Simulation summary

At the r²SCAN level, HfTiO4 (P2/c) shows a shear modulus G of 67 GPa and a Young's modulus of 178 GPa.

According to r²SCAN, barium iridium silicide (BaIrSi) (P2₁3) has a shear modulus G of 19 GPa and a Young's modulus of 54 GPa.

At the r2SCAN+rVV10 level, Ba₃AsBr₃ (P2/m) shows a shear modulus G of 13.6 GPa and a Young's modulus of 34.3 GPa.

At the r²SCAN level, rosiaite (PbSb₂O₆) shows a shear modulus G of 48 GPa and a Young's modulus of 124 GPa.

At the r²SCAN level, LiTbW2O8 (P1) shows a shear modulus G of 23.8 GPa and a Young's modulus of 64.5 GPa.

According to r²SCAN, YAP (YAlO₃) has a shear modulus G of 125 GPa and a Young's modulus of 314 GPa.

According to r²SCAN, ScSbF₆ (R-3) has a shear modulus G of 14.3 GPa and a Young's modulus of 26.4 GPa.

According to r²SCAN, pyrochlore Nd₂Zr₂O₇ has a shear modulus G of 94 GPa and a Young's modulus of 240 GPa. As measured, it has a shear modulus of 86 GPa (powder) and a Young's modulus of 219 GPa (powder).

According to r²SCAN, hexagonal SmPO₄ has a shear modulus G of 58 GPa and a Young's modulus of 149 GPa. Measurements on SmPO4 (P21/c) find a shear modulus of 62 GPa (polycrystal) and a Young's modulus of 160 GPa (polycrystal).

At the r2SCAN+rVV10 level, BaPbF6 (P-1) shows a shear modulus G of 22.7 GPa and a Young's modulus of 58.3 GPa.

According to r²SCAN, Li2HF (R-3m) has a shear modulus G of 49 GPa and a Young's modulus of 112 GPa.

According to r2SCAN+rVV10, NaPaXe₂Br₆ (Fm-3m) has a shear modulus G of 5.6 GPa and a Young's modulus of 14.8 GPa.

At the r²SCAN level, sodium tin fluoride (NaSnF₃) (R3c) shows a shear modulus G of 8 GPa and a Young's modulus of 19.2 GPa.

At the r2SCAN+U level, gallium molybdenum oxide (Ga₂MoO₆) (P321) shows a shear modulus G of 81 GPa and a Young's modulus of 215 GPa.

According to r²SCAN, GeSiO₄ (I-4) has a shear modulus G of 25.4 GPa and a Young's modulus of 58.6 GPa.

According to r²SCAN, tantalum molybdenum nickel silicide (Ta₃MoNi₄Si₄) (Pm) has a shear modulus G of 110 GPa and a Young's modulus of 287 GPa.